Simulation summary

zircon-type yttrium orthovanadate, -4.5% biaxial strain parallel to (001)
functional: DD-r2SCANH
calculated band gap: 5.45 eV
observed: unstrained YVO4 (I41/amd): band gap 3.78 eV (optical absorption)

Bi2OS2 in P4/nmm
functional: HSE06+D3
calculated band gap: 1.23 eV
observed: band gap 0.99 eV (tetragonal layered, CeOBiS2 type, powder, diffuse reflectance)

Ti3InN in Pmmm, constrained to the Zr3InN lattice
functional: DFT-HSE06
calculated band gap: 0.00 eV

Ti2Sn3S7Se3 in P3m1
functional: HSE06+D3(BJ)
calculated band gap: 0.66 eV